Benchmark for Nb5Si3 (I4/mcm)

Resistivity at 300 K. Calculations give 25.41 μΩ cm with phonons alone in r²SCAN, at 300 K and 25 μΩ cm with r2SCAN. Measurements give 40 μΩ cm.

Volume. Calculations give 16.3 Å³/atom with PET-OMat-S (machine-learned potential), 15.91 Å³/atom with HSE06, 16.1 Å³/atom with r2SCAN, 15.86 Å³/atom with r²SCAN+D3, 15.82 Å³/atom with PBEsol, 16.28 Å³/atom with CHGNet 0.3.0 (machine-learned potential), 15.93 Å³/atom with vdW-DF-cx, 15.65 Å³/atom with HSEsol, 15.54 Å³/atom with LDA, 16.21 Å³/atom with PBE, 15.95 Å³/atom with r²SCAN+D3(BJ)-ATM, 16.12 Å³/atom with MACE-MPA-0 (machine-learned potential), 15.7 Å³/atom with PBE+D3 and 16.47 Å³/atom with RPBE. In the lab it is 16.03 Å³/atom (diffraction) and 15.91 Å³/atom (diffraction).

Thermal expansion at 300 K. Calculations give 5.9 10⁻⁶/K with r2SCAN. Measurements give 7.3 10⁻⁶/K and 8.82 10⁻⁶/K.

Lattice constant c. Calculations give 11.99 Å with B3LYP, 11.88 Å with r²SCANh, 11.73 Å with LDA, 11.88 Å with rev-vdW-DF2, 11.86 Å with SCAN, 11.87 Å with PBE0, 11.81 Å with HSE06, 11.68 Å with HSE06+D3, 11.88 Å with r2SCAN, 11.78 Å with PBE+D3, 11.69 Å with revPBE+D3, 11.92 Å with PBE, 11.81 Å with PBEsol and 12.13 Å with vdW-DF2. In the lab it is 11.884 Å (α, tetragonal, Cr5B3 type), 11.86 Å (α, tetragonal), 5.081 Å (β, W5Si3 type) and 11.881 Å (tetragonal).

Formation energy. Calculations give -0.689 eV/atom with PBE, -0.701 eV/atom with vdW-DF-cx, -0.734 eV/atom with PBEsol, -0.853 eV/atom with PBE0, -0.757 eV/atom with r²SCAN+D4, -0.738 eV/atom with r2SCAN, -0.631 eV/atom with B3LYP, -0.677 eV/atom with revPBE, -0.717 eV/atom with LDA, -0.665 eV/atom with rev-vdW-DF2, -0.691 eV/atom with OFR2, -0.686 eV/atom with BEEF-vdW, -0.707 eV/atom with SCAN and -0.825 eV/atom with HSE06. Measurements give -486 kJ/mol, or -0.629 eV/atom (formation enthalpy, 298 K), -452.2 kJ/mol, or -0.5858 eV/atom (formation enthalpy) and -108 kcal/mol, or -0.585 eV/atom (formation enthalpy, 298 K).